## rutile germania (P4₂/mnm, no. 136)
GLLB-SC results
calculated bandgap: 3.4 eV
measured: band gap 4.6 eV (rutile)

## SiSn (P6₃mc, no. 186), (101̄0) slab, H-passivated thin film, t = 7.4 Å
HSE06@PBE results
ionization potential (IP): 4.9 eV

## Ti₄ZrN₅ (R3̄m, no. 166)
DFT (PBEsol) results
lattice constant a: 3.024 angstrom
c-axis length: 37.08 angstrom

## cubic magnesium stannide
r2SCAN meta-GGA results
average volume per atom: 26 Å³ per atom
measured: volume 25.80 Å³/atom (diffraction)

## GaInO₃ (R3c, no. 161), neutral In-on-Ga antisite (In_Ga), 40-atom simulation cell, with respect to the elemental phases
SevenNet-0 (machine-learned potential) results
E_f: 0.8 eV

## ZrSeF₂ (P4/mmm, no. 123), Nb replacing Zr (Nb_Zr), 1-in-8 replacement
PBE+U results
total spin magnetic moment of the cell: 1 Bohr magnetons
highest spin moment of any atom: 0.819 Bohr magnetons

## Li2In2SeS3 (C2), neutral Se-on-S antisite (site 2 of 2), 48-atom cell, from the pure elements
PET-MAD-S 1.6 (machine-learned potential) results
E_f: 0.2 eV

## W2GeSi3 (P2/m), neutral Ge-on-Si antisite (next to 1 Ge, 4 Si and 5 W), 24-atom cell, from the pure elements
DFT (PBEsol) results
E_f: 0.7 eV

## CdZnTe2 (I-42d)
PET-OMat-S (machine-learned potential) results
average volume per atom: 33 Å³ per atom

## antifluorite Li2S (Fm-3m), (111) surface, 13.2 Å film
DFT (PBE) results
ionization potential (IP): 4.6 eV

## Al₆NbTi (C2/m, no. 12), neutral Al vacancy (V_Al) (next to 8 Al, 3 Nb and 1 Ti), 24-site supercell
DFT (PBE) results
DOS within ~0.4 eV of E_F: 0.515 states/eV per atom

## RuCo (P4/mmm, no. 123), (110) slab, t_film = 10.8 Å
DFT (PBE) results
DOS within ~0.2 eV of E_F: 1.601 states/eV per atom
spin polarization near the Fermi level: -2.07 %
highest spin moment of any atom: 1.030 Bohr magnetons

## HfIn₄GeSi₂O₁₄ (Cm, no. 8)
MACE-MPA-0+D3(BJ) (machine-learned potential) results
bulk modulus B_0: 112 GPa

## GaAg₂Li (Fm3̄m, no. 225)
DFT (PBEsol) results
average volume per atom: 15 Å³ per atom

## tin(IV) selenide (Fd3̄m, no. 227), (001) slab, t_film = 8.3 Å
HSE06@PBE results
calculated bandgap: 1.0 eV
measured: bulk SnSe2 (phase not stated): band gap 1.0 eV (indirect, bulk)

## Al₂GaP₃ (I4̄m2, no. 119)
GFN1-xTB (tight binding) results
average volume per atom: 22 Å³ per atom

## CuNiCo (Imm2, no. 44), (010) slab, t_film = 7.2 Å
r2SCAN meta-GGA results
DOS within ~0.2 eV of E_F: 0.764 states/eV per atom
spin polarization near the Fermi level: -58.67 %
highest spin moment of any atom: 2.036 Bohr magnetons

## AlGaNAs (P3m1, no. 156), (112̄0) slab, t_film = 7.1 Å
LDA+SOC results
ionization potential (IP): 5.2 eV

## sodium tetrasulfide (I4̄2d, no. 122), (110) slab, t_film = 6.9 Å
MACE-MPA-0 (machine-learned potential) results
surface energy per unit area: 0.2 J/m2

## tetragonal zirconium dioxide, (100) slab, t_film = 5.4 Å
DFT (PBE) results
electron affinity: 2.1 eV
measured: ZrO2 (phase not stated): electron affinity 2.07 eV

## zinc-blende GaSb (F-43m), neutral Sb vacancy, 32-atom cell, Ga-rich
PBE+D3 results
remark: doubtful
E_f: 2.5 eV

## B₂AlP₂As (P3m1, no. 156), (112̄0) slab, t_film = 7.0 Å
DFT (PBEsol) results
electron affinity: 4.7 eV

## GeSiN₂O (Cc, no. 9)
DFT (PBEsol) results
shortest interatomic distance: 1.632 angstrom

## zinc-blende aluminum arsenide (F4̄3m, no. 216), (110) slab, t_film = 6.0 Å
r2SCAN meta-GGA results
average nearest-neighbor distance: 2.436 angstrom
film thickness t from the outermost nuclear positions: 4.436 angstrom
shortest interatomic distance: 2.419 angstrom